Formula  Space group  Case  observed  Method  Remark  Result
NiMn(SeO₃)₂  P2₁/c, monoclinic  transition: Néel  -  r²SCAN+U fit to orders, Monte Carlo  -  antiferromagnetic ordering temperature T_N by total-energy mapping 51 K
Co2Rh4ZnGa  R-3m  -  -  r2SCAN  -  maximum atomic magnetic moment μ_max 2.30 Bohr magnetons; magnetization 0.76 T; modulus of the electron spin polarization P(E_F) 86 %; energy gain of the FM state over the most stable alternative spin configuration 23 meV per magnetic atom
CaSnS₂  P4/nmm, tetragonal  -  -  HSE06, on r²SCAN+rVV10's cells  -  HSE06 energy gap variation ΔE_g upon 1% in-plane stretching 83 meV
KPbIO6  P312  -  -  r2SCAN  -  calculated energy band gap 2.08 eV
RbHgRhCl₆  Imma, orthorhombic  -  -  HSE06  -  calculated min. direct gap 2.01 eV; bandgap calculated with spin–orbit coupling (SOC) 1.96 eV
LaCo2Cu3  P6/mmm  -  -  PBE  -  formation enthalpy -0.02 eV atom⁻¹
HfWSiO₇  P6₃mc, hexagonal  -  -  PBE  -  cell volume per atom 19.8 Å^3/atom
Sm2Pt2In  P4/mbm  -  -  PBE  4f levels left out  calculated energy band gap 0.00 eV
calcium yttrium aluminate  Aem2, orthorhombic  -  -  r2SCAN  -  calculated energy band gap 4.48 eV
Cs₂LiMnCl₆  P4₂/mnm, tetragonal  -  -  PBE  -  cell volume per atom 28.2 Å^3/atom
BAsO₃  R3, rhombohedral  -  -  r2SCAN  -  formation enthalpy -1.87 eV atom⁻¹
MgSn₂F₆  P3m1, trigonal  -  -  DD-r²SCANH with spin-orbit coupling  -  smallest vertical gap relative to the band gap E_g, both from DD-r2SCANH 0.25 eV
GdScVB₆  Pmma, orthorhombic  -  -  PBE  -  volumetric mass density 5.80 g cm⁻³; formation energy ΔE_cp relative to the most competing phases 15 meV/atom; cohesive energy per atom 6.35 eV atom⁻¹; D(E_F) 0.32 per eV per atom
Ca2CuO3  Immm  -  -  r2SCAN  -  calculated min. direct gap 1.34 eV
IrSeI  C2/m, monoclinic  -  -  rev-vdW-DF2  -  magnetic moment per atom 0.00 μ_B/atom
Th2Cu2ZnGe  P-6m2  -  -  r2SCAN  -  formation enthalpy -0.41 eV atom⁻¹
NaCaGaN₂  P2/m, monoclinic  -  -  HSE06  -  calculated min. direct gap 1.72 eV
K₂Cu₂Cd(CN)₆  Cm, monoclinic  -  -  r2SCAN  -  volumetric mass density 2.46 g cm⁻³; cohesive energy per atom 4.93 eV atom⁻¹
Cs4Sn3Br12  R-3m  -  -  r²SCAN+rVV10  -  magnetic moment per atom 0.00 μ_B/atom
Li₅Fe₄O₉  C2/m, monoclinic  -  -  HSE06  -  bandgap calculated with the HSE06 hybrid functional 2.11 eV
Cr₃SBr₇  P3m1, trigonal  -  -  r²SCAN+rVV10  -  formation enthalpy -1.05 eV atom⁻¹
KFeCoAs₂  P2₁/m, monoclinic  -  -  r2SCAN  -  formation enthalpy -0.37 eV atom⁻¹
Zr₂Ir₂Sn  Immm, orthorhombic  -  -  r2SCAN  -  compression modulus 177 GPa
BaFe₄O₇  P3̄1c, trigonal  -  -  r²SCAN+U  -  calculated min. direct gap 2.42 eV
Cs₆AgSbTe  Imm2, orthorhombic  -  -  HSE06  -  calculated min. direct gap 1.01 eV
IrPdB  Fdd2, orthorhombic  -  volume = 12.26 Å³/atom (diffraction)  PBE  -  cell volume per atom 12.6 Å^3/atom
Li₂La₂Co₁₅  R3̄m, rhombohedral  -  -  r2SCAN  -  formation enthalpy 0.03 eV atom⁻¹
tetragonal zirconium trialuminide  -  -  density = 4.1 g/cm³ (tetragonal)  PBE  -  volumetric mass density 4.09 g cm⁻³; formation energy ΔE_cp relative to the most competing phases -84 meV/atom; cohesive energy per atom 4.61 eV atom⁻¹; D(E_F) 0.26 per eV per atom
LaNi₂B₃  C2/m, monoclinic  without spin polarization  -  r2SCAN  -  compression modulus 145 GPa
ZrTa5B6C4  R-3m  -  -  r2SCAN  -  calculated energy band gap 0.00 eV
platinum tetrabromide  P2/c, monoclinic  -  -  r²SCAN+D4  -  volumetric mass density 6.07 g cm⁻³; formation energy ΔE_cp relative to the most competing phases 8 meV/atom
AgAuBr₄  Ibam, orthorhombic  without spin polarization  -  r²SCAN+rVV10  -  cell volume per atom 27.6 Å^3/atom